Computed values

Zn4CuPd (No. 12) by HSE06 => atomic volume 14.0 Å3/atom
Ga3AlLa4 (No. 8), -1% biaxial strain in the (001) plane by vdW-DF3-opt1 => N(E) within ~0.2 eV of EF 1.016 states/eV per atom
SnAgAuBaGe (No. 5) by PBEsol (remark: doubtful: the cell and its end members may not have kept one structure) => enthalpy of mixing ΔH_mix from the I-4m2 end members BaAuAgGe2 and BaAuAgSn2 6.624 meV per atom
SrCaSbI (R3m) by PBEsol => C13 16.40 GPa, C33 35.62 GPa, C44 14.75 GPa, Poisson's ratio (Voigt–Reuss–Hill average) 0.262, isotropic aggregate VP 3.228 km s⁻¹, transverse wave speed cT in a polycrystalline solid 1.833 km s⁻¹
B31 NiSi, +4.5% biaxial strain in the (001) plane by HSE12s (remark: doubtful: it relaxed to a cell whose proportions differ from the given one's by over 8%) => N(E) within ~0.2 eV of EF 0.219 states/eV per atom, energy relative to the unstrained structure 44.22 meV per atom, average in-plane stress (tensile positive) 11.76 GPa
BaB2GeO6 (No. 148) by r2SCAN => ΔHf -2.57 eV per atom
CuAgSr2Se4 (No. 12) by r2SCAN => atomic volume 27.2 Å3/atom
SnGeSi6 (No. 6) by PET-MAD-S 1.6 (machine-learned potential) => atomic volume 22.1 Å3/atom
WOF3 (No. 63) by r2SCAN+rVV10 => min. optical phonon freq. at Γ (imag. as negative) 88.60 1/cm
FeBa2O3 (No. 71) by r2SCAN => magnetization M 0.66 Bohr magnetons per atom
B5N3As2 (No. 44) by r2SCAN (remark: without LO-TO splitting) => highest-frequency Γ mode without LO–TO splitting 1053 1/cm
SnRaNa2Se4 (No. 121) by PBEsol+SOC => electron effective mass m* 0.21 m0
Mo2WTaN4 (No. 164), at 6 GPa by LDA => atomic volume 9.8 Å3/atom
Pt4SSe7 (No. 156) by rVV10 => N(E) within ~0.4 eV of EF 0.282 states/eV per atom, Voigt–Reuss–Hill shear modulus 31.80 GPa, isotropic Young's modulus in the Voigt–Reuss–Hill (VRH) scheme 79.79 GPa, C11 162.8 GPa, C12 53.82 GPa, C13 34.30 GPa
HfSc2Te4 (No. 65) by HSE06 => ΘD (elastic) 247.9 K
Cu3Rh (No. 47) by PBEsol => electrical resistivity at 300 K 11.2 μΩ·cm
MnMoV2 (No. 216) by MACE-MPA-0 (machine-learned potential) => K0 227 GPa
AgTi2H2 (No. 139) by r2SCAN+rVV10 => N(E) within ~0.2 eV of EF 0.661 states/eV per atom
PdO2F (No. 20) by PBEsol => N(E) within ~0.2 eV of EF 0.484 states/eV per atom
PdRaO3 (No. 186) by PBEsol => directionally averaged hole effective mass (harmonic mean) 1.771 m0, Voigt–Reuss–Hill shear modulus 28.81 GPa, isotropic Young's modulus in the Voigt–Reuss–Hill (VRH) scheme 75.76 GPa, C11 119.3 GPa, C12 46.16 GPa, C13 26.22 GPa
Pb3CaF8 (No. 221) by PET-MAD-S 1.6 (machine-learned potential) => transverse wave speed cT in a polycrystalline solid 2.035 km s⁻¹, ΘD (elastic) 267.5 K
Mn2GeSe4 (Cmmm), on the lattice of Mn2SnSe4 by MACE-MPA-0 (machine-learned potential) (remark: without LO-TO splitting) => highest-frequency Γ mode without LO–TO splitting 211 1/cm
Co3La2Ge (No. 166), on the lattice of La2Rh3Ge by PBEsol => N(E) within ~0.2 eV of EF 0.909 states/eV per atom
rock-salt GeTe by rVV10 => ρ 5.883 g cm⁻³, mean nearest-neighbour distance 3.046 Å, cell length a 6.092 Å, average Te-site bond length (6 nearest neighbors) 3.046 Å [measured: density = 5.97 g/cm³ (NaCl type, solid at the melting point), a = 6.02 Å (diffraction)]
LiBaSb (P63/mmc) by PET-OMat-S (machine-learned potential) => min. optical phonon freq. at Γ (imag. as negative) 59.81 1/cm
Nb2Hf2CN (No. 65) by PBEsol+DMFT => largest screened d-shell local moment in the paramagnetic phase 0.070 Bohr magnetons, max. d-shell μ_inst 1.698 Bohr magnetons, mass enhancement factor 1.067
Cs2KAlH6 (Fm-3m) by TASK (remark: doubtful) => directionally averaged hole effective mass (harmonic mean) 7.603 m0
SnAgSr (No. 194) by r2SCAN+SOC (remark: doubtful: it relaxed to a cell whose proportions differ from the given one's by over 8%) => N(E) within ~0.2 eV of EF 0.841 states/eV per atom
AgTi2 (No. 139), +1% uniaxial strain along [100] by GAM (remark: without LO-TO splitting) => highest-frequency Γ mode without LO–TO splitting 305 1/cm
chalcopyrite MgSiP2 (I-42d) by r2SCAN => cell length a 5.713 Å, lattice parameter c 10.18 Å, ρ 2.285 g cm⁻³, mean nearest-neighbour distance 2.323 Å, mean P–neighbor distance (2 nearest neighbors) 2.250 Å [measured: a = 5.718 Å (chalcopyrite, 298 K), density = 2.3 g/cm³ (chalcopyrite, 298 K, X-ray)]
MgZn3S2Se2 (Pm) by PBEsol => max. Γ phonon freq. (computed cell) 366.3 1/cm
TaVC2 (Pmmn) by HSE06 => N(E) within ~0.2 eV of EF 0.349 states/eV per atom